{"compound": "chiolite Na₅Al₃F₁₄", "method": "OFR2", "formation energy [eV/atom]": -3.21, "observed": "formation enthalpy -7580 kJ/mol (298 K, thermochemical tables)"}
{"compound": "Cs₂HgSe₂", "space_group": "Pbam, No. 55", "method": "B3LYP", "formation energy [eV/atom]": -1.02}
{"compound": "CeSi (cerium monosilicide)", "space_group": "Pnma, No. 62", "method": "r2SCAN+D3", "formation energy [eV/atom]": -0.73}
{"compound": "Ba₂CuTeO₆", "space_group": "C2/m, No. 12", "method": "revPBE+D3", "formation energy [eV/atom]": -1.76}
{"compound": "EuGa₂Se₄", "space_group": "Fddd, No. 70", "method": "r2SCANh", "formation energy [eV/atom]": -1.26}
{"compound": "NaBO2", "space_group": "R-3c", "method": "r²SCAN", "formation energy [eV/atom]": -2.42, "observed": "formation enthalpy -977 kJ/mol (298 K)"}
{"compound": "layered lithium cobalt oxide", "space_group": "R3̄m, No. 166", "method": "revPBE", "formation energy [eV/atom]": -1.34, "observed": "formation enthalpy -1.761 eV/atom (powder, 300 K)"}
{"compound": "NaLuS₂ (sodium lutetium sulfide)", "space_group": "R3̄m, No. 166", "method": "PBE", "formation energy [eV/atom]": -1.82}